We ran PET-MAD-S 1.6 (machine-learned potential) on Rb₂NaAsBr₂Cl₄ in I4/mmm (remark: without LO-TO splitting) and found that its ω_max(Γ) is 273 cm^-1. We ran rVV10 on VS2 in R-3m (+1.6% biaxial strain in the (0001) plane) (remark: without LO-TO splitting) and found that its ω_max(Γ) is 390 cm^-1. In experiments on unstrained VS2 (P-3m1), the highest zone-centre phonon is 390 cm⁻¹ (powder, 5 K, far-infrared absorption in a CsI pellet). When Cu₂GaAlTe₄ in I-4 is calculated with MACE-MPA-0 (machine-learned potential) (remark: without LO-TO splitting), the ω_max(Γ) is 279 cm^-1. When Tl₂Ga₂Se₃Te in R3m ((0001) in-plane biaxial strain of +0.8%) is calculated with r2SCAN+D3(BJ) (remark: without LO-TO splitting), the ω_max(Γ) is 282 cm^-1. We ran GGA-PBEsol on L11 PtCu in R-3m (+1.5% biaxial strain in the (11-20) plane) (remark: without LO-TO splitting) and found that its ω_max(Γ) is 226 cm^-1. When MgScNO in Pmma is calculated with r²SCAN (remark: without LO-TO splitting), the ω_max(Γ) is 587 cm^-1. We ran r²SCAN on SrCuLaSe3 in P21/m (remark: without LO-TO splitting) and found that its ω_max(Γ) is 193 cm^-1. When Ta2Mo in P4/nmm is calculated with GAM (remark: without LO-TO splitting), the ω_max(Γ) is 252 cm^-1.